formula; symmetry; case; method; remark; result; observed
AgNCO; P21/m, no. 11; Te_Ag, 1 in 8; DSH; -; "theoretical maximum bandgap in the neighbourhood of the Fermi energy 2.322 eV; theoretical highest occupied to lowest unoccupied eigenvalue gap 2.206 eV; total spin magnetic moment of the cell 1 μ_B; maximum spin magnetic moment on a single atom 0.327 μ_B"; -
CuAu-ordered CuInS2; P-4m2, no. 115; Mo_In, 1 in 8; BLYP; -; "theoretical maximum bandgap in the neighbourhood of the Fermi energy 0.310 eV; theoretical highest occupied to lowest unoccupied eigenvalue gap 0.201 eV"; undoped CuInS2 (I-42d): band gap = 1.57 eV
NiRe2O8; P-3m1, no. 164; -; DD-RSH-CAM; -; "theoretical maximum bandgap in the neighbourhood of the Fermi energy 6.849 eV; theoretical highest occupied to lowest unoccupied eigenvalue gap 6.849 eV; maximum spin magnetic moment on a single atom 1.858 μ_B"; -
B-V2O5; C2/c, no. 15; Se_V, 1 in 8; r²SCAN+rVV10; doubtful; theoretical maximum bandgap in the neighbourhood of the Fermi energy 0.363 eV; V2O5 (phase not stated): optical gap = 2.2 eV (undoped)
ordered Ga0.75Al0.25P0.5As0.5; Cmm2, no. 35; Ga_As⁰, 32-atom cell; HSE06; doubtful: the moment doesn't fit the electron count, so bands are partly filled on this k-mesh; "theoretical maximum bandgap in the neighbourhood of the Fermi energy 0.617 eV; theoretical highest occupied to lowest unoccupied eigenvalue gap 0.000 eV; total spin magnetic moment of the cell 0.500 μ_B; maximum spin magnetic moment on a single atom 0.083 μ_B"; -
LaAuAsH; P3m1, no. 156; Se_As, 1 in 8; HSE06; -; "theoretical maximum bandgap in the neighbourhood of the Fermi energy 0.626 eV; theoretical highest occupied to lowest unoccupied eigenvalue gap 0.000 eV"; -
Si; Ia-3, no. 206; -; HSE06; -; "theoretical maximum bandgap in the neighbourhood of the Fermi energy 0.256 eV; theoretical highest occupied to lowest unoccupied eigenvalue gap 0.256 eV"; band gap = 0.03 eV (BC8, direct)
NaBH3; P-1; Li substituting for Na, 1 in 12; PBEsol; -; "theoretical maximum bandgap in the neighbourhood of the Fermi energy 4.693 eV; theoretical highest occupied to lowest unoccupied eigenvalue gap 4.693 eV"; -
ordered Sn1.5GeSi0.5N4; R3m, no. 160; v_Ge⁰ (6-fold site), 56-atom cell; HSE06; -; "theoretical maximum bandgap in the neighbourhood of the Fermi energy 1.156 eV; total spin magnetic moment of the cell 4 μ_B; maximum spin magnetic moment on a single atom 0.527 μ_B"; -
FrTl3I4; Cmmm, no. 65; In_Tl (site 1 of 2), 1 in 12; HISS; -; "theoretical maximum bandgap in the neighbourhood of the Fermi energy 2.880 eV; theoretical highest occupied to lowest unoccupied eigenvalue gap 2.880 eV"; -
SnGe2STe2; Pm, no. 6; -; HSE06; -; "theoretical maximum bandgap in the neighbourhood of the Fermi energy 1.086 eV; theoretical highest occupied to lowest unoccupied eigenvalue gap 1.086 eV"; -
SnTeS4; -; v_Sn⁰ in a sheet, 36-atom cell; HLE16; -; "theoretical maximum bandgap in the neighbourhood of the Fermi energy 1.075 eV; theoretical highest occupied to lowest unoccupied eigenvalue gap 0.240 eV"; -
InAl5As6; C2, no. 5; -; PBEsol; -; "theoretical maximum bandgap in the neighbourhood of the Fermi energy 1.363 eV; theoretical highest occupied to lowest unoccupied eigenvalue gap 1.363 eV"; -
Ag2HgO4; I41/a; -; r²SCAN+rVV10; -; "theoretical maximum bandgap in the neighbourhood of the Fermi energy 0.882 eV; theoretical highest occupied to lowest unoccupied eigenvalue gap 0.882 eV"; -
Cd3ZnS4; Amm2; neutral O interstitial, 32-atom cell; DD-RSH-CAM; -; "theoretical maximum bandgap in the neighbourhood of the Fermi energy 2.835 eV; theoretical highest occupied to lowest unoccupied eigenvalue gap 2.835 eV"; -
CsNiF3; R3m, no. 160; Mn_Ni (site 1 of 2), 1 in 6; DD-r²SCANH; -; "theoretical maximum bandgap in the neighbourhood of the Fermi energy 7.791 eV; theoretical highest occupied to lowest unoccupied eigenvalue gap 7.791 eV; total spin magnetic moment of the cell 7 μ_B; maximum spin magnetic moment on a single atom 4.473 μ_B"; -
Ga2SSeTe; Cc; -; HSE06; -; "theoretical maximum bandgap in the neighbourhood of the Fermi energy 2.547 eV; theoretical highest occupied to lowest unoccupied eigenvalue gap 2.547 eV"; -
K2CuIrH6; P-3m1; neutral Ir vacancy, 60-atom cell; r²SCAN+D3(BJ)-ATM; -; "theoretical maximum bandgap in the neighbourhood of the Fermi energy 1.800 eV; theoretical highest occupied to lowest unoccupied eigenvalue gap 0.000 eV"; -
ScNiAlO4; Imma, no. 74; v_O⁰ (4-fold site), 28-atom cell; HSE06; not the ground state; "theoretical maximum bandgap in the neighbourhood of the Fermi energy 2.116 eV; theoretical highest occupied to lowest unoccupied eigenvalue gap 2.116 eV; total spin magnetic moment of the cell 8 μ_B; maximum spin magnetic moment on a single atom 1.731 μ_B"; -
ordered Cd0.5Zn0.5Te; Cm, no. 8; -; HSE06; -; "theoretical maximum bandgap in the neighbourhood of the Fermi energy 1.762 eV; theoretical highest occupied to lowest unoccupied eigenvalue gap 1.762 eV"; -
BaSb2Al2O7; R32, no. 155; -; r²SCAN; -; "theoretical maximum bandgap in the neighbourhood of the Fermi energy 3.748 eV; theoretical highest occupied to lowest unoccupied eigenvalue gap 3.748 eV"; -
Bi3PS3; P21/m; neutral Bi vacancy (next to 3 P and 3 S), 28-atom cell; HSE06; -; "theoretical maximum bandgap in the neighbourhood of the Fermi energy 0.722 eV; theoretical highest occupied to lowest unoccupied eigenvalue gap 0.000 eV"; -
ordered In0.6Al0.4N; R-3m, no. 166; -; HSE06; -; "theoretical maximum bandgap in the neighbourhood of the Fermi energy 2.576 eV; theoretical highest occupied to lowest unoccupied eigenvalue gap 2.576 eV"; In0.6Al0.4N (alloy, P63mc): optical gap = 2.3 eV (film, 298 K, apparent gap, high residual carrier concentration, optical transmittance)
Sr3V2O8; R-3m; Na substituting for V, 1 in 4; DD-r²SCANH; doubtful: the cell's symmetry or starting geometry may have kept it from a lower structure; "theoretical maximum bandgap in the neighbourhood of the Fermi energy 1.903 eV; theoretical highest occupied to lowest unoccupied eigenvalue gap 0.000 eV"; undoped Sr3V2O8 (R-3m): band gap = 3.75 eV (powder, UV-vis diffuse reflectance)